Formula	Space group	Case	Functional	Remark	Result	measured
SrAl6ZrO12	C2	-3% biaxial strain in the (100) plane	HSE06@PBE	-	calculated E_g (direct) 5.873 eV	-
BiSbSeTe2	-	sheet, +3% uniaxial strain along a shortest lattice vector	DFT (PBEsol)	-	strain energy E_s 5.098 meV per atom; uniaxial stress (tension positive) 1.747 N/m	-
3R-molybdenum disulphide	R3m	+2.25% shear strain between [0001] and [11-20]	PBE+D3(BJ)	-	calculated VBM–CBM gap 0.76 eV	-
ZrSiSe₄	P4̄m2	at 2 GPa	DFT (PBEsol)	-	volumetric strain -2.681 %	-
Al	Fm-3m	-	rev-vdW-DF2	-	V/N 16.6 Å3/atom	volume 16.60 Å³/atom (diffraction)
SnZrCs₄I₁₂	R3̄m	+2.25% biaxial strain in the (11-20) plane	rev-vdW-DF2	-	m_h* (harmonic average over directions) 1.035 m_e	-
Cu₃Ru₂	R3̄m	-1% biaxial strain in the (0001) plane	DFT (PBE)	-	mean density of states in a window of roughly ±0.2 eV centred on E_F 0.764 states/eV per atom	-
GaScN₂	P4̄m2	-	DFT-LDA	-	V/N 12.6 Å3/atom	-
ZnMgO₂	P3m1	+2% biaxial strain in the (10-10) plane	PBE+D3	-	V/N 12.4 Å3/atom	-
AlBN₂	P6̄m2	at 2 GPa	DFT-LDA	-	effective mass of electrons 0.57 m_e	-
LuYSi₂O₇	C2	-1.6% uniaxial strain along [001]	DFT (PBE)	-	effective mass of electrons 0.52 m_e	-
magnesium germanium nitride (MgGeN₂)	P3m1	on the lattice of MgSiN2	DFT (PBE)	doubtful	m_h* (harmonic average over directions) 0.685 m_e	-
silicon carbide (SiC)	P6₃/mmc	-	PET-OMat-S (machine-learned potential)	-	relative total energy (P63mc phase taken as zero) 786.2 meV per atom	-
SnInAg₆	Pmm2	-	PET-OMat-S (machine-learned potential)	-	lowest zone-center optical phonon frequency (negative if imaginary) 43.50 1/cm	-
B2 nickel monoaluminide	Pm3̄m	-	r2SCAN meta-GGA	without LO-TO splitting	highest phonon wavenumber at q = 0 (without LO–TO splitting) 309 1/cm	-
Sn₃CGe₂	I4̄m2	+0.75% biaxial strain in the (001) plane	DFT (PBE)	-	lattice parameter along the a axis 4.142 angstrom; unit cell dimension c 17.58 angstrom; crystal density 5.651 g cm⁻³; mean nearest-neighbor separation 2.497 angstrom; minimum distance from Ge to its nearest neighbors 2.630 angstrom; maximum distance from Ge to its first-shell neighbors 2.638 angstrom	-
Cu2NiAg	F-43m	at 10 GPa	DFT (PBE)	-	lattice parameter along the a axis 5.830 angstrom; crystal density 9.842 g cm⁻³; mean nearest-neighbor separation 2.525 angstrom	-
W₂CuCdO₈	P2	-	SevenNet-l3i5 (machine-learned potential)	without LO-TO splitting	highest phonon wavenumber at q = 0 (without LO–TO splitting) 820 1/cm	-
Ta2NbC3	P-62m	at 4 GPa	DFT (PBEsol)	-	V/N 11.7 Å3/atom	-
Mo3Ag	Pm-3n	-	r2SCAN meta-GGA	-	DOS(E_F) 0.647 states/eV per atom	-
MnHfCa₂O₆	Fm3̄m	-	r2SCAN meta-GGA	-	highest spin moment of any atom 2.780 μB	-
Sc₂CdO₄	Fd3̄m	-	MACE-MPA-0+D3(BJ) (machine-learned potential)	-	Hill shear modulus 50.91 GPa; polycrystalline Young's modulus (Hill) 136.6 GPa; C11 182.1 GPa; C12 125.0 GPa; C44 74.92 GPa; ν_VRH 0.342	-
zirconium titanate (ZrTiO₄)	Pmn2₁	-	DFT (PBE)	doubtful	effective mass of electrons 1.80 m_e	-
NiAg₂GeO₄	Pmm2	-1% biaxial strain in the (001) plane	PET-OMat-S (machine-learned potential)	doubtful: it relaxed to a cell whose proportions differ from the given one's by over 8%	V/N 11.9 Å3/atom	-
ScSn2	Fd-3m	-	DFT (PBEsol)	-	mean density of states in a window of roughly ±0.2 eV centred on E_F 1.212 states/eV per atom	-
Al₃P₂As	P3m1	+2.25% biaxial strain in the (10-10) plane, other dimensions held	DFT (PBEsol)	-	mean nearest-neighbor separation 2.416 angstrom; minimum distance from P to its nearest neighbors 2.408 angstrom; maximum distance from P to its first-shell neighbors 2.427 angstrom	-
Mn₅Na₂O₁₀	P1̄	-	PBE+U	-	highest spin moment of any atom 3.880 μB	-
HfSiC₂	P6₃mc	+1.5% biaxial strain in the (0001) plane	HSE06@PBE	-	calculated E_g (direct) 1.958 eV	-
Hf₈C₃N₃	Cm	Cm order with 67% unlike pairs	SevenNet-0 (machine-learned potential)	-	bulk modulus B 206 GPa	-
Si₃Ge₅	P4̄3m	-	DFT (PBE)	-	calculated VBM–CBM gap 0.27 eV	-
hexagonal Na3Sb	P63/mmc	-	PET-MAD-S 1.6 (machine-learned potential)	without LO-TO splitting	highest phonon wavenumber at q = 0 (without LO–TO splitting) 207 1/cm	-
CrMoGe₂S₂	P2/m	-	DFT (PBE)	-	net magnetic moment μ 0.00 μB/atom	-